Computed values

GGA-PBEsol run on Hf₅TaVC₃ (P3m1), under 4.5 GPa pressure finished: cell volume per atom = 15.1 Å3/atom
GGA-PBEsol run on TlUF6 (R-3) finished: E_f = -3.07 eV atom⁻¹
B3LYP run on Sr₂SnS₃ (C2/m) finished: theoretical band gap E_g = 3.24 eV
GGA-PBEsol run on Nb₉AsO₂₅ (P4/n), uniaxially strained by -3% along [110] (remark: doubtful) finished: electron effective mass m* = 0.91 m₀
r²SCAN run on ScTiCu₄ (P4/mmm) finished: N(E) within ~0.2 eV of E_F = 0.296 states/eV per atom, spin polarisation of the electronic states near the Fermi level = 0.91 %, maximum local spin moment = 0.393 μ_B
DFT-LDA run on ZnY₂Pd₃ (P4/mmm) finished: cell volume per atom = 17.9 Å3/atom
r²SCAN run on SrRhAg₂F₈ (I4̄m2), under 2 GPa pressure finished: N(E) within ~0.4 eV of E_F = 0.373 states/eV per atom, spin polarisation of the electronic states near the Fermi level = 87.36 %, maximum local spin moment = 1.006 μ_B
r2SCAN+D4 run on C4H9Sb7 (P21/m) finished: E_f = 0.27 eV atom⁻¹
r2SCAN+D3(BJ) run on C₄N₅S₃ (P1̄), under 1 GPa pressure finished: cell parameter a = 4.075 Å, unit-cell edge length b = 8.271 Å, c = 9.740 Å, density ρ = 2.311 g cm⁻³, average nearest-neighbor distance = 1.427 Å, minimum first-shell distance around S = 1.618 Å; vs measured: C4N5S3 (P-1): a = 4.446, b = 8.407, c = 9.671 Å (single crystal, 293 K, single-crystal X-ray diffraction, on the paper's own axes)
HSE06+D3 run on C₂HCl₅ (Pnma), under 0.5 GPa pressure finished: theoretical band gap E_g = 6.30 eV
HSE12+SOC run on Au₂AgSn (R3m) (remark: doubtful) finished: Fermi velocity averaged over the Fermi surface = 11.92 10⁵ m/s
r2SCAN+rVV10 run on MoSnS₂Te₂ (P3̄m1), with the lattice vectors of ZrSnS₂Te₂ finished: average nearest-neighbor distance = 2.723 Å, Mo-site bond length averaged over the 6 nearest neighbours = 2.537 Å